Computed values

* PbRhHfLi [F-43m]: TASK calculated Eg (direct) 1.886 eV
* C14H9I [Pnma], at 1.5 GPa: DD-RSH-CAM calculated Eg (direct) 4.024 eV
* SnSi4O9 [C2]: r²SCAN calculated Eg (direct) 3.780 eV
* OsO4 [I-42m], at 1 GPa: HSE06+D3 calculated Eg (direct) 4.730 eV
* AlLuB2O6 [R-3]: r2SCANh calculated Eg (direct) 7.556 eV
* Tl3RbCs2I6 [C2/m], (001) biaxial strain, ε = -1.2%: HSE calculated Eg (direct) 3.931 eV, strain energy 0.574 meV atom⁻¹, mean biaxial stress (tension positive) -0.153 GPa
* CCl3F3Ge [C2/m]: evGW@r2SCAN calculated Eg (direct) 9.684 eV
* C8H4N2S2 [P21/c], pressure: 3 GPa: DFT-LDA calculated Eg (direct) 2.729 eV
* Ga2Sr3As4 [C2/m]: HSE (remark: doubtful) calculated Eg (direct) 0.458 eV
* Zn4Cd2S5Te [P3]: LAK calculated Eg (direct) 2.466 eV
* Ca3SiN3 [R-3], keeping the Sr3SiN3 lattice: PBEsol+D3(BJ) calculated Eg (direct) 0.816 eV
* Pb2SnTiO6 [Fm-3m]: DFT-LDA calculated Eg (direct) 2.543 eV
* YSc6InN8 [C2/m], +2% biaxial strain in the (001) plane: BLYP calculated Eg (direct) 0.503 eV
* bismuth oxychloride (BiOCl), sheet: HSE06@PBE calculated Eg (direct) 4.665 eV
* montroydite (mercuric oxide) [Pnma], (010) biaxial strain, ε = -0.8%: ωB97X calculated Eg (direct) 7.949 eV
* In6AsP5 [P31m], applied [11-20]–[1-100] shear of +4.5%: r2SCANh calculated Eg (direct) 1.310 eV
* Se3Te2 [Cc], (001) biaxial strain, ε = +2.4%: PBEsol+D3 calculated Eg (direct) 0.888 eV [experimental value: Te0.4Se0.6 (alloy, P3121): band gap 1.25 eV (film, transmittance and reflectance)]
* CaSrS2O8 [R-3], -0.8% strain applied along the [0001] axis: r²SCAN calculated Eg (direct) 6.994 eV
* GeCl3F3Si [C2/m], pressure: 4 GPa: HSE06+D3 calculated Eg (direct) 6.341 eV, orientationally averaged effective hole mass (harmonic average) 1.465 m₀
* SrSbO3 [C2/m]: rSCAN calculated Eg (direct) 2.120 eV
* cyclododecasulfur (sulfur), (010) biaxial strain, ε = +2.4%: vdW-DF-C09 calculated Eg (direct) 2.292 eV
* La2CaGeO6 [R-3]: HSE calculated Eg (direct) 6.530 eV, GH 54.94 GPa, E_Hill 144.1 GPa, C11 241.7 GPa, C12 94.90 GPa, C13 65.22 GPa
* GaBPAs [Pmm2]: GGA-PBEsol (remark: doubtful: the gap is so narrow that the bands may be crossed or inverted) calculated Eg (direct) 0.281 eV
* C26H16S2 [P2/c]: rVV10 calculated Eg (direct) 2.387 eV
* HgFr4P2 [R-3m]: DD-RSH-CAM calculated Eg (direct) 1.645 eV
* Cu2CdO4 [I41/a], +3% biaxial strain in the (001) plane, other dimensions held: HSE calculated Eg (direct) 1.690 eV, strain energy 14.06 meV atom⁻¹, mean biaxial stress (tension positive) 6.917 GPa
* Mn2SnSe4 [I-42m]: r²SCAN calculated Eg (direct) 1.720 eV
* TiAlCuSe4 [I-4]: CAM-B3LYP calculated Eg (direct) 5.143 eV, optical transition energy (median) 8.365 eV
* LiAs3O8 [C2/m]: HSE03 calculated Eg (direct) 2.890 eV
* C6H4Br2O2S [Pc]: DSH calculated Eg (direct) 5.999 eV
* Al5InSb6 [Pm]: HSE06@PBE calculated Eg (direct) 1.735 eV
* In2ScKBr6 [R3], pressure: 6 GPa: GW (G0W0@PBEsol) calculated Eg (direct) 3.939 eV